Computed values

[HSE06] hexagonal lanthanum chloride (#176), ε_biax = -2.4% in the (0001) plane, all other strains zero: calculated smallest valence-to-conduction band gap at the same k-point = 5.740 eV; vs expt.: unstrained LaCl3 (P63/m): band gap = 7.0 eV
[PBE] cubic perovskite lanthanum aluminate, +1.6% strain applied along the [111] axis: average volume per atom = 11.2 Å³ per atom; vs expt.: unstrained LaAlO3 (Pm-3m): volume = 11.11 Å³/atom (diffraction)
[PW91] HfTiCN (P3m1): heat of formation = -1.30 eV atom⁻¹
[r2SCAN+D3(BJ)] monoclinic Cd₃Bi₂S₂Cl₈ (#12): electron effective mass = 0.81 m0
[PBE] Ru3PtRh2 (P3m1), -2% biaxial strain in the (0001) plane: Fermi-level density of states = 1.131 states/eV per atom
[r2SCAN+D3(BJ)-ATM] h-gallium telluride: heat of formation = -0.42 eV atom⁻¹; vs expt.: GaTe (C2/m): formation enthalpy = -78 kJ/mol, or -0.40421 eV/atom (298 K, calorimetry)
[PBE] orthorhombic ordered W₀.₅Mo₀.₅ (#74): unit cell dimension a = 3.172 Å, unit cell dimension b = 4.490 Å, unit-cell parameter c = 8.980 Å, mass per unit volume = 14.53 g/cm³, average distance from each atom to its closest neighbor = 2.748 Å
[PBE] rhombohedral Ti₇CN₆ (#166), -2.4% strain applied along the [0001] axis: average Poisson strain = 0.619 %
[PET-OMat-S (machine-learned potential)] rhombohedral Fe-Co-Pt compound Fe₅Co₃Pt₂ (#166): softest optical mode frequency at q = 0 (negative if unstable) = 63.13 1/cm
[PBE+D3(BJ)] trigonal ordered W₀.₅Mo₀.₅SSe (#156), ε_biax = +2% in the (0001) plane, all other strains zero: strain energy = 11.63 meV atom⁻¹, mean in-plane stress σ_∥ (positive = tensile) = 4.828 GPa
[LDA] rhombohedral GeSb₂Se₄ (#160) (remark: doubtful: it includes the strain energy of another functional's geometry): heat of formation = -0.22 eV atom⁻¹
[r²SCAN] orthorhombic ordered In₀.₇₅Ga₀.₂₅P (#25), +1.5% (001) biaxial strain: electron effective mass = 0.09 m0